r²SCAN run on Co₂TaSi (Fm3̄m, No. 225) finished: E_form = -0.35 eV per atom
PBE run on Cs₂FeF₆ (I4/mmm, No. 139) finished: net magnetic moment μ = 0.44 μB per atom
r2SCAN+rVV10 run on Cs₂RaSrI₆ (P2₁/c, No. 14) finished: ρ = 4.34 g/cm³, energy above the lowest-energy combination of other phases = 44 meV per atom, cohesive energy Ec = 3.28 eV per atom
HSEsol run on BaZnS2 (P3121) finished: net magnetic moment μ = 0.00 μB per atom
r2SCAN+U run on Mn2CrBrCl5 (Pmn21) finished: maximum altermagnetic spin splitting = 0.30 eV, average altermagnetic spin splitting = 0.116 eV, E(lowest non-altermagnetic order) − E(lowest altermagnetic order) = 7.0 meV per magnetic atom
r2SCAN+U run on MnCrO₂(OH)₂ (P2₁/c, No. 14) finished: net magnetic moment μ = 0.88 μB per atom
HSE06 run on AgSc₂AsTe₂ (P3̄m1, No. 164) finished: theoretical bandgap energy = 0.00 eV
a learned potential, quasi-harmonic to first order, on a structure that the potential relaxed and DFT didn't run on Ce₂Ir₂O₇ (Fd3̄m, No. 227) finished: MLIP-predicted CLTE at T = 300 K, averaged over the three axes = 9.2 ppm/K, average coefficient of linear thermal expansion between 300 and 1000 K from a machine-learned interatomic potential = 10.7 ppm/K, Grüneisen parameter γ at 300 K (MLIP) = 2.08, thermal pressure coefficient at 300 K from a machine-learning potential = 5.53 MPa/K, axial thermal expansivity along a at T = 300 K using a machine-learned force field = 9.2 ppm/K, coefficient of thermal expansion in the b direction at 300 K calculated with a machine learning interatomic potential = 9.2 ppm/K
r²SCAN run on B4AsP3 (P3m1) finished: ρ = 3.61 g/cm³, energy above the lowest-energy combination of other phases = 24 meV per atom, cohesive energy Ec = 5.10 eV per atom
HSE06 run on Na₆ZnSn₂ (C2/m, No. 12) finished: theoretical bandgap energy = 0.17 eV
r²SCAN run on KPrPdO₃ (C2/m, No. 12) finished: E_form = -2.14 eV per atom
HSE06 run on RbAg(NO₃)₂ (C2, No. 5) finished: theoretical bandgap energy = 3.98 eV
HSE06 run on LiFe₂O₃ (P1̄, No. 2) finished: mean atomic volume = 9.1 A^3/atom
r²SCAN run on geikielite (MgTiO3) (R-3) finished: net magnetic moment μ = 0.00 μB per atom
HSE06 run on RbTaN₂ (R3̄m, No. 166) finished: theoretical bandgap energy = 1.93 eV; vs experiment: RbTaN2 (Pbca): band gap = 2.5 eV (powder, diffuse reflectance)
r2SCAN+U run on Ba₃LaFeO₅ (R3m, No. 160) finished: theoretical Eg^dir = 0.63 eV
r²SCAN run on La3Ni2Si2B12 (I4/mmm) finished: ρ = 5.37 g/cm³, energy above the lowest-energy combination of other phases = 20 meV per atom, cohesive energy Ec = 6.16 eV per atom, density of states at the Fermi energy = 0.22 per eV per atom
HSE06 run on PdTiF₆ (R3̄, No. 148) finished: theoretical Eg^dir = 4.28 eV, ρ = 3.64 g/cm³
r²SCAN run on ThMn₂ (Fd3̄m, No. 227) finished: net magnetic moment μ = 0.00 μB per atom
r²SCAN run on CsAg3O2 (P-3m1) finished: E_form = -0.46 eV per atom
r2SCAN+rVV10 run on Cs₂NaCrI₆ (P3̄m1, No. 164) finished: ρ = 4.52 g/cm³, energy above the lowest-energy combination of other phases = 17 meV per atom, cohesive energy Ec = 2.79 eV per atom
PBE run on MnTiF6 (R-3) finished: ρ = 2.86 g/cm³, energy above the lowest-energy combination of other phases = -67 meV per atom, cohesive energy Ec = 5.06 eV per atom; vs experiment: MnTiF6 (VF3 type, R-3c): density = 3.09 g/cm³ (powder, X-ray density)
r²SCAN run on AlTi₄N₃ (P6₃/mmc, No. 194) finished: modulus of rigidity (G) = 163.6 GPa, Young's modulus of elasticity = 391 GPa; vs experiment: shear modulus = 127 GPa, Young's modulus = 310 GPa (polycrystal, less than 1 vol% TiN)
HSE06 run on KTl₂ScF₆ (Fm3̄m, No. 225) finished: mean atomic volume = 18.9 A^3/atom
r²SCAN run on K₂LiFe₃Se₄ (Cm, No. 8) finished: E_form = -0.87 eV per atom
r2SCAN+rVV10 run on vacancy-ordered double perovskite Cs₂TiI₆ finished: electron effective mass m* = 2.05 mₑ
HSE06 run on Na₃AsF₆ (C2/m, No. 12) finished: theoretical Eg^dir = 6.56 eV
r²SCAN run on Ba₂Be₂SnO₆ (R3̄m, No. 166) finished: net magnetic moment μ = 0.00 μB per atom
r2SCAN+rVV10 run on K2SbF5 (Cmcm) finished: ρ = 3.77 g/cm³, energy above the lowest-energy combination of other phases = -47 meV per atom, cohesive energy Ec = 4.00 eV per atom
r2SCAN+U run on Fe3F8 (C2/m) finished: E_form = -2.54 eV per atom
r2SCAN+U+rVV10 run on Li2Co(PO4)F (Pnma) finished: mean atomic volume = 9.9 A^3/atom; vs experiment: volume = 10.08 Å³/atom (293 K, diffraction)
r²SCAN run on Na₃Mn₂O₅ (P1̄, No. 2) finished: E_form = -1.99 eV per atom